According to r2SCAN+rVV10, the (010) face of Li4OsO6 [#12] has an ionisation energy I at the semilocal level of 6.46 eV and a depth of the conduction band minimum below the vacuum level in semilocal DFT of 5.18 eV.

According to r2SCAN+rVV10, Li2TiF6 [#162] has a computed bandgap energy of 5.23 eV.

According to PBE, KMo3Se3 [P63/m] has a volume of 24.2 Å^3/atom.

According to PBE, the (20-21) face of AcSi2 [#191] has a work function of 3.59 eV.

At the r2SCAN+rVV10 level, the (001) face of Lu3InSe6 [#12] shows a γ_surf of 0.54 J m-2.

At the r²SCAN level, Cu2MgS2 [#92] shows a volume of 20.5 Å^3/atom.

At the r²SCAN level, the (10-11) face of BaCu2 [#191] shows a work function of 2.60 eV.

At the r²SCAN level, Ca4CdO5 [#12] shows a magnetic moment of 0.00 μB/atom.

According to PBE, the (111) face of antifluorite Rh2P has a γ_surf of 1.54 J m-2.

According to r²SCAN, LiY2CI2 [#164] has a crystal density of 5.29 g/cm3, an energy of cohesion of 4.36 eV per atom and a density of states at the Fermi level of 0.352 per eV per atom.

According to VASP (PBE+U), a 700 nm Ga15In21N36 layer (doping level 1E17/cm³) containing Cd impurities has a photovoltaic efficiency of 23.4 %.

At the HSE06+D3 level, α-quartz GeO2 (no spin) shows a computed E_g (direct) of 5.62 eV and a crystal density of 4.32 g/cm3. As measured, GeO2 (hexagonal, P3121) has a density of 4.23 g/cm³ (298 K). As measured, GeO2 (hexagonal, quartz type, P3121) has a band gap of 6.6 eV.

At the r2SCAN+rVV10 level, RaBeSe2 [#14] shows a formation energy from the elements of -1.55 eV per atom.

According to r2SCAN+rVV10, the (111) surface of Th4B [Pm-3m] has a γ_surf of 1.27 J m-2.

At the r²SCAN level, scheelite-type CaMoO4 shows a crystal density of 4.27 g/cm3, an energy relative to competing phases of -186 meV/atom and an energy of cohesion of 5.93 eV per atom. In experiments on it, the density is 4255 kg/m³ (tetragonal 4/m, single crystal).

According to PBE, AlB2-type YbB2 has a volume of 11.6 Å^3/atom. When YbB2 (P6/mmm) is measured, the volume is 11.38 Å³/atom (diffraction).

At the r2SCAN+rVV10 level, Ba4Sb2Te [#122] shows a crystal density of 5.37 g/cm3, an energy relative to competing phases of -50 meV/atom and an energy of cohesion of 4.01 eV per atom.

According to r²SCAN, the (10-1) face of MgPt2TiO4 [#12] has a work function of 4.71 eV.

According to our DFT code (PBEsol), Si: the Si(001) surface with 1 C, 1 O and 2 H added, structure ec5e0c has a ΔE vs. initial structure of -3.98 eV.

According to VASP (PBEsol with hybrid band edges), Ge with 45% Si, doped with 10^17.8 cm⁻³ Ga, grown at 600 °C with 10^−1 bar of hydrogen, annealed at 300 °C (remark: in holes, at the solubility limit) has a base-10 logarithm of the doping limit per cm³ of 19.75.

According to RPBE, the (001) face of Li3Ba4SiP2 [#6] has a RPBE E_ads(N2, molecular) of -0.27 eV.

According to HSE06+D3, defect chalcopyrite CdGa2Se4 has a volume of 24.7 Å^3/atom. Experiment gives it a volume of 25.28 Å³/atom (diffraction).

According to G0W0 from r2SCAN, SrBe3O4 [#190] has a minimum direct G0W0 band gap (r2SCAN starting point) of 6.78 eV and an energy of the minimum direct gap above E_g in r²SCAN-based G₀W₀ of 0.00 eV.

According to r2SCAN+rVV10, scheelite LiYF4 has a m_e* of 10.63 m_e.

According to r²SCAN, MgAs2O6 [#162] has a crystal density of 5.00 g/cm3 and an energy of cohesion of 4.49 eV per atom.

According to our DFT code (PBEsol), HfO2: polar orthorhombic HfO2 with 1 La and 1 Zr added, and 2 Hf and 1 O removed, in charge state −2, structure 992fb1 has a ΔE vs. initial structure of -0.38 eV.

At the DFT code (LDA) level, H in Ta-doped W (20000 ppm Ta, 500 °C) shows a migration energy barrier of 0.152 eV, a trap-site binding energy of 0.0925 eV, a log10 of the effective diffusion coefficient in m² s⁻¹ of -8.052 and a log10 of the permeability in mol m⁻¹ s⁻¹ Pa^(−1/2) of -12.85.

At the RPBE level, the (10-10) face of PtPb [#194] shows a dissociative adsorption barrier of gas-phase H2S (RPBE) of 0.28 eV, a transition-state energy E_TS for dissociative adsorption of H2S with the RPBE functional of 0.28 eV and a dissociative chemisorption energy of H2S with fragments on neighbouring sites at the RPBE level of -1.00 eV.

At the GW (G0W0 from r2SCAN) level, HgZnO2 [R-3m] (start: r²SCAN) shows a computed bandgap energy of 2.25 eV.

According to RPBE, the (010) surface of CaAgAl2 [Cmcm] has a RPBE E_ads(N2, molecular) of -0.18 eV.

At the HSE06 level, SmAgSe2 [#113] (remark: 4f levels left out) shows a computed bandgap energy of 1.77 eV.

At the r²SCAN level, RbBaF3 [#129] shows a formation energy from the elements of -3.59 eV per atom.